LaN3W [C2/c, #15]
functional: HSE
calculated band gap: 3.42 eV
experimental value: LaN3W (R3c): band gap = 1.2 eV (powder)

ordered Hf0.5Ti0.5O2 [Pnc2, #30], no spin
functional: HSE
calculated band gap: 4.91 eV
experimental value: Hf0.5Ti0.5O2 (orthorhombic, Pbcn): optical gap = 3.42 eV (film, as deposited, indirect allowed transition, XPS Hf:Ti 0.48:0.52, optical absorption)

AgGdMg8 [P21/m, #11]
functional: r²SCAN
calculated band gap: 0.00 eV

K3NO3 [I4cm, #108]
functional: HSE
calculated band gap: 1.31 eV

Au3Zn [I4/mcm, #140]
functional: r²SCAN
calculated band gap: 0.00 eV

Ca2MgP2 [P21/c, #14]
functional: HSE
calculated band gap: 2.20 eV

Tl3TaS4 [P-43m]
functional: HSE
calculated band gap: 4.14 eV
experimental value: Tl3TaS4 (I-43m): band gap = 2.6 eV

AgMnF6 [P-1]
functional: r2SCAN+U
calculated band gap: 0.62 eV